Calculated properties

HfHgSe2 in P3m1; PET-OMat-S (machine-learned potential) (remark: without LO-TO splitting); highest optical phonon frequency at Γ 217 cm-1
Na2FeBr4 in Cmmm; HISS; magnetic moment 0.57 μB per atom
Rb2PbSb2 in Ibam, with the lattice vectors of Cs2PbSb2; GGA-PBEsol; computed band-gap energy 0.28 eV
ZrTaMo3 in Fmm2; r²SCAN; lattice constant a 3.217 Å; b-axis lattice constant 4.708 Å; length of lattice vector c 22.62 Å; mass density 10.86 g cm⁻³; average nearest-neighbour interatomic distance 2.711 Å; average distance from Zr to its 8 nearest neighbors 2.869 Å
Ta2N in P63/mmc; LDA; D(E) averaged from about 0.2 eV below to about 0.2 eV above E_F 0.506 states/eV per atom
Cd2Hg2ZnSe5 in Cm, +0.75% biaxial strain in the (001) plane; LC-ωPBE; computed minimum direct band gap 5.359 eV; strain energy 0.698 meV atom⁻¹; average in-plane stress (tensile positive) 0.564 GPa
Ag2AlBS4 in I-4; r²SCAN; CBM effective mass 0.25 m_e
B1 CaO, applied [110]–[001] shear of +5.4%; r²SCAN+D4; lowest optical phonon frequency at Γ (imaginary shown as negative) 282.6 cm-1; ⟨ε_∞⟩ 3.533; orientationally averaged refractive index in the long-wavelength limit 1.880; vs lab value: unstrained CaO (cubic, Fm-3m): refractive index 1.838 (at 589 nm, 298 K); unstrained CaO (rock-salt, Fm-3m): electronic permittivity 3.3
ordered Ga0.5Al0.5Sb in P-4m2; PET-OMAD-S (machine-learned potential); cell volume per atom 28.8 Å³ per atom
Ti2O3 in C2/m; AM05+U (remark: doubtful: the cells may be in different spin or electronic states, so their differences needn't come from the stated change); D(E) averaged from about 0.4 eV below to about 0.4 eV above E_F 0.442 states/eV per atom
Na5Ga2 in R-3m, with the lattice vectors of Na5Sn2; r²SCAN; average nearest-neighbour interatomic distance 3.011 Å; mean distance between the gallium site and the 14 closest atoms 3.471 Å
La10CuAu in I4/mmm; AM05; D(E) averaged from about 0.4 eV below to about 0.4 eV above E_F 1.434 states/eV per atom
Zr2CO in R-3m, at 2 GPa; r²SCAN+rVV10; product of resistivity and electron mean free path in the ab plane 9.251 10⁻¹⁶ Ω m²; (ρλ)_c 28.28 10⁻¹⁶ Ω m²
TaWPt6 in P-6m2; HISS+SOC; computed band-gap energy 0.00 eV
PtAgCu2 in Fm-3m; EAM (force field) (remark: without LO-TO splitting); highest optical phonon frequency at Γ 210 cm-1
YScInN3 in I4mm; PET-OMat-S (machine-learned potential); polycrystalline shear modulus in the Voigt-Reuss-Hill approximation 99.40 GPa; E_Hill 247.1 GPa; elastic stiffness constant C11 310.4 GPa; elastic stiffness constant C12 58.96 GPa; elastic stiffness constant C13 115.9 GPa; elastic stiffness constant C33 238.3 GPa
CoTe5 in P2/m, at 1 GPa; GGA-PBEsol; D(E) averaged from about 0.2 eV below to about 0.2 eV above E_F 0.594 states/eV per atom
Bi2VSbO8 in I-4; CHGNet 0.3.0 (machine-learned potential); cell volume per atom 13.6 Å³ per atom
KCO3 in R-3c; r²SCAN; spectral reflectance at 589 nm 41.75 %; n at 589 nm 0.360; extinction coefficient κ (λ = 589 nm) 0.790; n at 193 nm 1.434; extinction coefficient κ (λ = 193 nm) 0.001; vs lab value: KCO3 (P21/c): refractive index 1.506 (single crystal, greatest principal value, immersion)
ZrAlGa2 in P4/mmm, with the lattice vectors of ZrZnGa2; SevenNet-l3i5 (machine-learned potential); lowest optical phonon frequency at Γ (imaginary shown as negative) 84.77 cm-1
BeZn4SSe4 in R3m; HSE06; cell volume per atom 21.3 Å³ per atom
LaZn in Imma; GGA-PBEsol; formation energy -0.26 eV atom⁻¹; vs lab value: LaZn (Pm-3m): formation enthalpy -59.99 kJ/mol, or -0.3109 eV/atom (powder, 298 K, solution calorimetry in liquid tin)
TiGeSi2O8 in Immm, (001) plane strained biaxially by -0.8%; r²SCAN; distance from Ge to its farthest first-shell neighbor 1.953 Å; out-of-plane strain ε_⊥ for the (001) orientation 0.193 %
BaAu2 in P6/mmm; r²SCAN (remark: doubtful); D(E) averaged from about 0.2 eV below to about 0.2 eV above E_F 0.337 states/eV per atom; mean Fermi velocity ⟨v_F⟩ 6.001 10⁵ m/s
CuAlS2 in R-3m; GGA-PBEsol; largest normal-mode wavenumber at the simulation cell's Brillouin-zone center 484.2 cm-1
ordered ScTe0.5S0.5 in R3m, (11-20) plane strained biaxially by -1%; PET-OMat-S (machine-learned potential) (remark: without LO-TO splitting); highest optical phonon frequency at Γ 335 cm-1
CsLiAuBi in Ama2; PET-OMAD-S (machine-learned potential); formation energy -0.38 eV atom⁻¹
Zr2Ru3Sn in P-3m1; r²SCAN (remark: doubtful: the gap is so narrow that the bands may be inverted); hole effective mass (harmonic mean over directions) 0.145 m_e
FrCsIn2S4 in C2; vdW-DF-cx; CBM effective mass 0.32 m_e
ordered PbSe0.25S0.5Te0.25 in Pmmm; r²SCAN; cell volume per atom 29.6 Å³ per atom
Sc2Pd2PBiO2 in P4mm; GGA-PBEsol; formation energy -1.72 eV atom⁻¹
ordered Hf0.5Ti0.5CoW in Imm2; r²SCAN; computed band-gap energy 0.00 eV